{"compound": "Cd4S3Se", "space_group": "I4/mmm", "method": "PBEsol", "mean atomic volume [A^3/atom]": 20.3}
{"compound": "GeTiO4", "space_group": "#9", "system": "under biaxial strain of -2% in the (100) plane", "method": "HSE12", "computed direct gap Eg,dir [eV]": 6.935}
{"compound": "HfTiSi", "space_group": "#129", "method": "r²SCAN+SOC", "DOS within ~0.2 eV of EF [states/eV per atom]": 0.794}
{"compound": "Cu2GaAlS3Se", "space_group": "P1", "method": "r2SCAN", "harmonic mean of the directional hole effective masses [m_e]": 0.554}
{"compound": "A15 V3Ge", "space_group": "#223", "system": "uniaxial [110] strain of +1.2%", "method": "HISS", "DOS within ~0.2 eV of EF [states/eV per atom]": 0.750, "strain energy per atom [meV per atom]": 0.707, "applied uniaxial stress (σ > 0 for tension) [GPa]": 1.801}
{"compound": "SbBiTeSe2", "space_group": "Cm", "method": "SCAN+rVV10", "mean atomic volume [A^3/atom]": 30.2}
{"compound": "Sr2SeI2", "space_group": "P-3m1", "method": "r²SCAN+D3(BJ)", "harmonic mean of the directional hole effective masses [m_e]": 0.732}
{"compound": "V3WSi2", "space_group": "#42", "method": "PBEsol", "heat of formation [eV per atom]": -0.42}
{"compound": "ZnCo3Al2", "space_group": "#123", "method": "SCAN", "heat of formation [eV per atom]": -0.44}
{"compound": "Cu2CdSiSSe3", "space_group": "#8", "system": "uniaxial [100] strain of -0.8%", "method": "PBEsol", "mean atomic volume [A^3/atom]": 21.0}
{"compound": "NbZn", "space_group": "#123", "method": "r²SCAN+SOC", "DOS within ~0.2 eV of EF [states/eV per atom]": 0.430, "mean Fermi speed [10⁵ m/s]": 6.370, "Drude plasma energy ħω_p averaged over directions [eV]": 5.765, "intraband plasma energy for polarisation parallel to the basal plane [eV]": 6.634, "c-axis Drude plasma frequency [eV]": 3.415, "ρ0λ averaged over transport directions [10⁻¹⁶ Ω m²]": 10.40}
{"compound": "Ta2GaC MAX phase", "space_group": "P63/mmc", "system": "+2.4% uniaxial strain along [1-100]", "method": "HSE06", "lowest q = 0 optical phonon frequency ν_opt (minus sign if imaginary) [cm⁻¹]": 64.06}
{"compound": "SrPb5Te6", "space_group": "C2/m", "method": "r2SCAN", "remark": "without LO-TO splitting", "highest optical phonon frequency at Γ [cm⁻¹]": 123}
{"compound": "Al4C2SSe", "space_group": "I-4", "method": "HSE06", "computed band gap [eV]": 2.30}
{"compound": "Ti2GeC MAX phase", "space_group": "#194", "method": "HSE06", "remark": "without LO-TO splitting", "highest optical phonon frequency at Γ [cm⁻¹]": 653}
{"compound": "TiNb2N", "space_group": "#129", "system": "in the HfNb2N lattice", "method": "WC", "DOS within ~0.2 eV of EF [states/eV per atom]": 0.745}
{"compound": "VSnS2Se2", "space_group": "#164", "system": "under biaxial strain of +1% in the (0001) plane", "method": "r²SCAN+D3(BJ)", "DOS within ~0.2 eV of EF [states/eV per atom]": 0.299, "spin polarization near the Fermi level [%]": 83.39, "max. atomic spin moment ms [Bohr magnetons]": 1.387, "strain energy per atom [meV per atom]": 2.037, "mean in-plane stress σ∥ (positive = tensile) [GPa]": 1.461}
{"compound": "Sn2Ge9Si", "space_group": "#156", "method": "GFN1-xTB (tight binding)", "remark": "without LO-TO splitting", "highest optical phonon frequency at Γ [cm⁻¹]": 309}
{"compound": "CaPdAlSi2", "space_group": "#119", "system": "+3.6% (100) biaxial strain, out-of-plane dimension fixed", "method": "HSE06", "computed band gap [eV]": 0.00}
{"compound": "Sr2Rh2GeSi", "space_group": "#99", "method": "PET-OMat-S (machine-learned potential)", "bulk modulus K [GPa]": 54}
{"compound": "NaInSe2", "space_group": "#164", "method": "r2SCAN", "mean atomic volume [A^3/atom]": 24.2, "observed": "NaInSe2 (R-3m): volume 23.79 Å³/atom (diffraction)"}
{"compound": "RbAgH2Br4", "space_group": "I222", "method": "HSE06+BSE", "binding energy of the lowest zero-momentum exciton [eV]": 0.748, "E_opt (first bright exciton) [eV]": 3.711, "refractive index at 589 nm including excitonic effects": 1.998}
{"compound": "Al2NP", "space_group": "P3m1", "method": "vdW-DF2", "elastic constant C33 [GPa]": 230.4, "elastic constant C44 [GPa]": 56.20, "ν (Hill average)": 0.241, "empirical-model Hv [GPa]": 9.642, "polycrystalline longitudinal sound velocity [km s⁻¹]": 8.500, "speed of sound (shear waves, polycrystal) [km s⁻¹]": 4.968}
{"compound": "PbTa2O6", "space_group": "#123", "system": "uniaxial [001] strain of +0.75%", "method": "PBEsol", "remark": "without LO-TO splitting", "highest optical phonon frequency at Γ [cm⁻¹]": 854}
{"compound": "Na2Li2BaP2", "space_group": "#166", "method": "LDA", "electron band mass [m_e]": 0.36}
{"compound": "Heusler MnCo2Ge", "method": "PBEsol", "DOS within ~0.2 eV of EF [states/eV per atom]": 0.317, "mean Fermi speed [10⁵ m/s]": 5.092, "spin polarization near the Fermi level [%]": 97.41, "max. atomic spin moment ms [Bohr magnetons]": 2.987, "observed": "ordered moment 3.25 μB (for Mn, XMCD)"}
{"compound": "Sb2Se2BrCl", "space_group": "#6", "method": "RPA@r²SCAN", "ΔH_mix relative to SbSeCl (P3m1) and SbSeBr (P3m1) [meV per atom]": -6.521}
{"compound": "SnHfO3", "space_group": "#167", "method": "rSCAN", "heat of formation [eV per atom]": -2.61}
{"compound": "Ta3Cr", "space_group": "#123", "system": "under biaxial strain of +2% in the (100) plane", "method": "r2SCAN", "DOS within ~0.2 eV of EF [states/eV per atom]": 1.135, "mean Fermi speed [10⁵ m/s]": 4.348, "strain energy per atom [meV per atom]": 8.486, "mean in-plane stress σ∥ (positive = tensile) [GPa]": 4.905}
{"compound": "Cs2InSb", "space_group": "#38", "method": "PBE0-1/3", "computed direct gap Eg,dir [eV]": 1.572}
{"compound": "TaCo2", "space_group": "#2", "method": "r2SCAN", "remark": "doubtful: the cell isn't fully relaxed", "magnetization M [μB per atom]": 0.41}
{"compound": "GaAl2As3", "space_group": "#119", "method": "B1WC", "computed band gap [eV]": 2.06}